DFT results

Bi2TlIn in P3m1, #156 | SevenNet-l3i5 (machine-learned potential) | volume: 42.5 A^3/atom
geikielite (TiMgO3) in R-3, #148, at 2.5 GPa | LDA | volume: 9.9 A^3/atom; vs experimental value: TiMgO3 (R-3) at ambient pressure: volume 10.25 Å³/atom (diffraction)